Computed values

r²SCAN+rVV10 predicts that germanium disulfide in P4₂/nmc has an average volume per atom of 22 Å^3/atom. When GeS2 (I-42d) is measured, the volume is 22.88 Å³/atom (diffraction).